Compound; Symmetry; Functional; Remark; Atomic volume [Å3/atom]; observed
Au3Na; Fm-3m; r2SCAN; -; 18.2; -
NbScPS2; R3m; PBE+D3(BJ); -; 18.6; -
LuAsS4; I41/amd; r2SCAN; -; 23.8; -
AlSc2N3; I4/mmm; PBE; -; 10.6; -
Mg6P3As; R-3m; PBEsol; -; 21.9; -
InAl2Ga3N6; P31m; PBEsol+D3; -; 11.6; -
SrBa3; Fm-3m; PBE; -; 63.9; -
CaSrPBr; P4/mmm; PBE; -; 28.7; -
Ta9FeCoS6; P-6; revPBE; doubtful; 18.3; -
In4Ga2P3As3; Cm; PET-OMat-S (machine-learned potential); -; 26.1; -
perovskite barium stannate; -; MACE-MPA-0 (machine-learned potential); -; 14.6; volume 13.87 Å³/atom (diffraction)
Sn3SiC4; P-43m; PBEsol; -; 14.3; -
spinel cadmium indate; -; PBE; -; 14.7; volume 13.75 Å³/atom (diffraction)
potassium pentafluoroaluminate; P4/mmm; RPBE; -; 17.8; volume 16.45 Å³/atom (diffraction)
CdI2-type titanium ditelluride; -; PBE+D3(BJ); -; 25.0; volume 26.76 Å³/atom (diffraction)
In2Cs2Br3F3; R3m; PBEsol; -; 28.1; -
In3GaO6; Cm; MACE-MPA-0 (machine-learned potential); -; 13.8; -
ferroelectric orthorhombic zirconium dioxide; -; r²SCAN+rVV10; -; 11.3; volume 11.28 Å³/atom (diffraction)
3R-silver indium oxide; -; PBE+D3; -; 15.4; volume 14.63 Å³/atom (diffraction)
Hg2STe; P3m1; Stillinger-Weber (force field); -; 29.0; -
Al5Mo; P6322; PET-OMat-S (machine-learned potential); -; 15.4; volume 15.43 Å³/atom (diffraction)
Zn4S3Se; Pmm2; r2SCAN; -; 20.3; -
ReCaSrBaS6; I-4; PET-OMat-S (machine-learned potential); -; 24.6; -
TaTiSi4; P2/c; PBE; -; 14.4; -